- InTe (P-6m2): PET-OMat-S+D3(BJ) (machine-learned potential) volume per atom 35.2 Å³/atom; vs experimental value: InTe (Fm-3m): volume 29.22 Å³/atom (diffraction)
- ZnGePSb (I212121): HSE06 (remark: doubtful: the step to a band edge, which was taken from another method's bands, may not hold here) calculated band-gap energy 0.73 eV
- 4H-SiC, biaxial ε∥ = +3%, (0001) plane: MEAM (force field) elastic strain energy 35.81 meV/atom, direction-averaged in-plane stress σip (positive for tension) 17.51 GPa
- Ge2As2Te5 (P-3m1), P-3m1 order with 0% unlike pairs: LDA N(E) within ~0.4 eV of EF 0.394 states/eV per atom
- ordered Zr0.5Ti0.5N (P4/mmm), +3% [001] uniaxial strain: vdW-DF-cx volume per atom 11.0 Å³/atom
- MgZnO2 (P3m1), -1% uniaxial strain along [0001]: SevenNet-l3i5 (machine-learned potential) elastic strain energy 0.417 meV/atom, uniaxial stress (tension positive) -1.064 GPa
- Ti2SrBaO6 (Cm), +1.5% [100]/[010] shear strain: PBEsol (remark: doubtful) hole conductivity effective mass (directional harmonic mean) 1.203 mₑ
- PbSe (Cmcm): rev-vdW-DF2 volume per atom 28.7 Å³/atom; vs experimental value: PbSe (Fm-3m): volume 28.71 Å³/atom (diffraction)
- Al2In2NAs3 (R3m): GFN1-xTB (tight binding) volume per atom 21.8 Å³/atom
- TiHfPb2O6 (P4/mmm), at 3 GPa: r2SCAN calculated band-gap energy 1.99 eV
- In2NiO4 spinel: r2SCAN calculated band-gap energy 0.00 eV
- Co3NiPt (P3m1), using the PtNiAl3 cell parameters: PBEsol spin polarisation of the electronic states near the Fermi level -81.17 %, largest local magnetic moment (spin contribution) 1.958 μ_B
- Mo4Ti3 (C2/m): PBE E_f -0.12 eV per atom
- GaP: PBE volume per atom 20.9 Å³/atom; vs experimental value: volume 20.24 Å³/atom (diffraction)
- HfSiO4 (Ima2), +1% strain along [100], no Poisson relaxation: AM05 (remark: doubtful) hole conductivity effective mass (directional harmonic mean) 2.198 mₑ
- ordered AlP0.8As0.2 (I-4), +2.4% [001] uniaxial strain: HSE06@PBE calculated band-gap energy 2.16 eV